Compound & Space group & Case & Theory & Remark & Volume per atom [Å³/atom] & measured \\
\hline
Ti$_{4}$IrRh$_{3}$Sb$_{4}$ & P-43m & - & PET-OMAD-S (machine-learned potential) & - & 18.7 & - \\
VRuIr$_{6}$ & P4/mmm & - & AM05 & - & 13.7 & - \\
W2SiGe & P2/m & - & r2SCAN+SOC & - & 14.9 & - \\
VIr$_{3}$ & Pm-3m & under an applied pressure of 9 GPa & BEEF-vdW & - & 13.8 & VIr3 (Pm-3m) at ambient pressure: volume 13.85 Å³/atom (diffraction) \\
HfSn2Se6 & R-3 & - & HSE06+D3(BJ) & - & 24.7 & - \\
ZrPtGe & F-43m & - & r2SCAN-L & - & 19.8 & ZrPtGe (Pnma): volume 16.91 Å³/atom (295 K, diffraction) \\
Mg$_{2}$ZrRh$_{4}$Ge & P4/mmm & - & r2SCAN & - & 15.0 & - \\
IrB & P4/nmm & - & MACE-MPA-0 (machine-learned potential) & - & 11.0 & - \\
Na2CuNbS4 & I-42m & - & r2SCAN & - & 23.9 & - \\
Ga$_{3}$PN$_{2}$ & Cmc2$_{1}$ & - & HSE06 & - & 13.9 & - \\
Ba3Sr5Sn16 & Pm & - & HSE06 & - & 34.9 & - \\
Ba2NbSnO6 & P4/mmm & - & HSE06 & - & 14.2 & - \\
Ca3Mg & Pm-3m & - & PET-OMat-S (machine-learned potential) & - & 36.2 & - \\
LiSr2AgO4 & P4/mmm & +3% uniaxial strain along [001] & MACE-MPA-0+D3(BJ) (machine-learned potential) & - & 14.4 & - \\
MnFeNiGa & F-43m & - & HSE06 & doubtful & 13.2 & - \\
AgGaSTe & I2$_{1}$2$_{1}$2$_{1}$ & - & HSE06 & - & 26.0 & - \\